Computed values

crystal & symmetry & case & functional & calculated E_g (direct) [eV] & experiment \\
\hline
HT-CoLiO2 & - & biaxially strained by -3% in the (10-10) plane & r2SCAN & 1.928 & - \\
rock-salt ScN & Fm-3m & at 3 GPa & r2SCAN & 1.286 & ScN (rock-salt, Fm-3m) at ambient pressure: smallest direct gap = 2.1 eV \\
YPS4 & I-4, no. 82 & lattice parameters set to InPS4 values & HSE06@PBE & 3.596 & - \\
Bi2SrO6 & P-31m, no. 162 & - & GW (G₀W₀@PBEsol) & 2.775 & - \\
In3GaN4 & R-3m & - & PBE0 & 2.028 & - \\
SnNaP & P63mc, no. 186 & - & SCAN & 1.652 & - \\
InScN2 & P4/nmm, no. 129 & - & r2SCAN & 1.016 & - \\
MgZnO2 & P-4m2 & - & SCAN & 2.461 & MgZnO2 (alloy, P63mc): band gap = 4.5 eV (film) \\